DFT results

With DFT-HSE06, we obtain for AuSn4 [I41/a] a density of electronic states g(E) within roughly 0.2 eV on either side of the Fermi level of 0.441 states/eV per atom. With SCAN, we obtain for Ba5Bi2OS [P4/mmm] an effective mass of electrons of 0.23 m_e. With DFT-PBEsol, we obtain for Mn2SeTe [Pmmn] (+1% biaxial strain in the (001) plane) (remark: not the ground state) a volume of 20.0 Å^3/atom. With optB88-vdW, we obtain for an ultrathin sheet of GeBiSbTe4 an effective mass of electrons of 0.10 m_e. With rev-vdW-DF2, we obtain for Ag2WBr6 [R-3] (-0.75% biaxial strain in the (0001) plane) a volume of 26.8 Å^3/atom. With PBEsol+DMFT, we obtain for MoFe3 [Pm-3m] a maximum dynamically screened moment of a d shell in the paramagnetic state of 0.547 Bohr magnetons, a largest unscreened (instantaneous) d-shell local moment of 1.867 Bohr magnetons and a quasiparticle mass enhancement factor m*/m_b of 1.764. Calculations on NbVPd6 [P-6m2] with DFT-r2SCAN yield a volume of 14.9 Å^3/atom. With DFT-PBEsol, we obtain for α-B2O3 [P3121] (+3% uniaxial strain along [0001]) an effective mass of electrons of 1.59 m_e. With rev-vdW-DF2, we obtain for TaMo3S8 [Imm2] a volume of 18.1 Å^3/atom. With vdW-DF-C09, we obtain for Ir3Rh5 [P4/mmm] a density of electronic states g(E) within roughly 0.2 eV on either side of the Fermi level of 1.105 states/eV per atom. With DFT-HSE06, we obtain for Sc2GeO5 [C2/c] (-1% [010] uniaxial strain) an effective mass of electrons of 0.71 m_e. Calculations on Ca2LiGe3Al4 [P-4m2] with HSE12s yield a density of electronic states g(E) within roughly 0.2 eV on either side of the Fermi level of 0.333 states/eV per atom. Calculations on GeCN2 [P63/mmc] with DFT-r2SCAN yield a theoretical band-gap energy of 0.36 eV. With DFT-PBEsol, we obtain for TeS3O8 [C2] a mass density of 2.903 g/cm3, an average nearest-neighbor distance of 1.558 Å, an a-axis lattice constant of 7.462 Å, a cell length b of 5.545 Å, a c-axis length of 9.807 Å and a β (conventional cell) of 97.26 degrees. Calculations on In2SnSTe2 [P3m1] with PET-MAD-S 1.6 (machine-learned potential) yield a volume of 28.6 Å^3/atom. Calculations on GdOH [R-3m] (-1.5% (0001) biaxial strain) with DFT-PBEsol yield a net magnetization of 2.33 μB/atom. Calculations on Ni3Co4 [I4/mmm] with DFT-PBEsol yield a net magnetization of 1.22 μB/atom. Calculations on In2Al2NAs3 [P3m1] with DFT-r2SCAN yield a density of electronic states g(E) within roughly 0.2 eV on either side of the Fermi level of 0.056 states/eV per atom. Experiment gives MnB2 (P6/mmm) a volume of 7.92 Å³/atom (diffraction). With optPBE-vdW, we obtain for MnB2 [Pmmn] a volume of 7.9 Å^3/atom. Calculations on Mg3P2 [C2/m] with mBJ yield an effective mass of electrons of 0.47 m_e. With DFT-r2SCAN, we obtain for Fe2CoMn3Ni2 [R3m] a net magnetization of 2.50 μB/atom. In the lab, SnSe2 (P-3m1) shows a formation enthalpy of -121.34 kJ/mol. Calculations on 1T-SnSe2 with PBEsol+D3(BJ) (remark: doubtful: it includes the strain energy of another functional's geometry) yield an enthalpy of formation of -0.36 eV per atom. With DFT-r2SCAN, we obtain for TiFe2Ga [Fm-3m] (-0.75% biaxial strain in the (001) plane) (remark: doubtful) a theoretical band-gap energy of 0.00 eV. With MACE-MPA-0 (machine-learned potential), we obtain for La3YAl2O9 [P3m1] a volume of 13.7 Å^3/atom. With vdW-DF-cx, we obtain for ZrIr6Al [P4/mmm] (uniaxially strained by +2% along [001], zero transverse strain) a density of electronic states g(E) within roughly 0.2 eV on either side of the Fermi level of 0.905 states/eV per atom. Calculations on SnReSSe3 [Pm] with DFT-HSE06 yield a net magnetization of 0.35 μB/atom. Calculations on PtNi3Ge2 [P3m1] with optPBE-vdW yield a density of electronic states g(E) within roughly 0.4 eV on either side of the Fermi level of 0.520 states/eV per atom. Calculations on NiAg8In5 [Amm2] (at p = 20 GPa) with OFR2 yield a density of electronic states g(E) within roughly 0.4 eV on either side of the Fermi level of 0.301 states/eV per atom. Calculations on K2NaBi [P63/mmc] with DFT (LDA) yield a frequency of the lowest Γ-point optical mode (negative values denote imaginary frequencies) of 34.97 cm-1. With DFT-r2SCAN, we obtain for Cu2MnI4 [Fmm2] an enthalpy of formation of -0.60 eV per atom. With HSEsol, we obtain for Al5SiS4 [I4/m] (at p = 4 GPa) a density of electronic states g(E) within roughly 0.2 eV on either side of the Fermi level of 0.218 states/eV per atom. Calculations on Pt2B [P4/mmm] with MS-B86bl yield a density of electronic states g(E) within roughly 0.4 eV on either side of the Fermi level of 0.271 states/eV per atom.